[optB86b-vdW] C54 TiGe2 in Fddd: formation energy per atom = -0.46 eV atom⁻¹
[DFT-PBEsol] La6ZnPbC2 in P4/mmm: formation energy per atom = -0.24 eV atom⁻¹
[DFT-PBE] Cu2InScO4 in P2/m: average electron effective mass = 0.67 m_e
[rSCAN] KMgLaH6 in P3m1: calculated lowest direct bandgap = 3.307 eV
[AM05] ThCoGa4 in Cmcm (remark: doubtful: it includes the strain energy of another functional's geometry): formation energy per atom = -0.54 eV atom⁻¹
[PBE+U] Cu3V2CoO6 in C2: volume = 11.7 A^3/atom
[SevenNet-0+D3(BJ) (machine-learned potential)] Hg2ZnSe3 in C2: volume = 24.6 A^3/atom
[MACE-MPA-0 (machine-learned potential)] SbGaN2 in P3m1: formation energy per atom = 0.12 eV atom⁻¹
[PBE+U] GdRe6Sn6 in P6/mmm: volume = 19.2 A^3/atom
[PET-OMAD-S (machine-learned potential)] Ag3In3SnSb in Pmm2: volume = 22.8 A^3/atom
[DFT-r2SCAN] NbMnSi in P-62m: net spin moment = 0.97 μ_B/atom
[DFT-PBE] rock-salt VN in Fm-3m: density of states within about 0.2 eV of the Fermi energy = 0.869 states/eV per atom, ⟨v_F⟩ = 4.273 10⁵ m/s, G_VRH = 161.1 GPa, E_VRH = 413.6 GPa, second-order elastic constant C11 = 624.9 GPa, second-order elastic constant C12 = 165.9 GPa [experimental value: shear modulus = 159 GPa (isotropic average), Young's modulus = 380 GPa (cubic, 298 K); VN (Fm-3m): C12 = 135 GPa (film, line-focus acoustic microscopy); VN (cubic, Fm-3m): C11 = 530 GPa (epitaxial single-crystal film on MgO(001), 1.2 um thick, SAW velocity directional variation)]
[DFT-PBEsol] In2Al5 in C2/m: density of states within about 0.2 eV of the Fermi energy = 0.393 states/eV per atom
[MACE-MPA-0 (machine-learned potential)] chalcopyrite CuBS2: volume = 14.3 A^3/atom
[PET-OMat-S (machine-learned potential)] CdSnO2 in P4/nmm, at 3 GPa: volume = 19.6 A^3/atom
[HSE06@PBE] NaNbO3 in R3m: calculated energy band gap = 4.25 eV [experimental value: NaNbO3 (Pbcm): optical gap = 3.5 eV (at an unstated temperature, by electron energy-loss spectroscopy, on a polycrystal)]
[MACE-MPA-0 (machine-learned potential)] Al2PCl in Pmn21 (remark: without LO-TO splitting): ω_max(Γ) = 504 cm⁻¹
[rev-vdW-DF2] HfSn2S3Se3 in Cm: volume = 24.6 A^3/atom
[PBE+U] Cs2NaCrF6 in R-3m: formation energy per atom = -3.12 eV atom⁻¹
[RPBE] V2CO2, 2D form (remark: doubtful): work function φ = 5.28 eV
[DFT-PBEsol] HfVSe4, 2D form, +1% uniaxial strain along a shortest lattice vector: net spin moment = 0.19 μ_B/atom
[vdW-DF2] Si2GeO6 in C2, -3% biaxial strain in the (001) plane, other dimensions held: average electron effective mass = 0.56 m_e
[HSEsol] Ba3O2Se in P-3m1: calculated energy band gap = 2.32 eV
[DFT-PBE] NaH in Fm-3m, +2% biaxial strain in the (001) plane: volume = 14.6 A^3/atom [experimental value: unstrained NaH (Fm-3m): volume = 14.53 Å³/atom (diffraction)]
[PET-OMat-S (machine-learned potential)] Hf6BSnSi in P-6 (remark: without LO-TO splitting): ω_max(Γ) = 511 cm⁻¹
[r2SCANh] SnSiO4 in P63: calculated lowest direct bandgap = 4.520 eV
[RPBE] Ga4Al2P5As in Cm, +2% biaxial strain in the (001) plane: volume = 22.7 A^3/atom
[PBE+U] Sr2TiRuO6 in I4/m, -0.5% biaxial strain in the (100) plane: calculated energy band gap = 0.00 eV
[MACE-MPA-0 (machine-learned potential)] TaMo in Cmmm (remark: without LO-TO splitting): ω_max(Γ) = 208 cm⁻¹
[rVV10] WMoO6 in Pmc21, +0.5% uniaxial strain along [010]: volume = 12.9 A^3/atom
[B3LYP] GeSiC2 in P-4m2: calculated lowest direct bandgap = 3.344 eV
[DFT-PBEsol] CdHgSTe in P3m1: B_0 = 48 GPa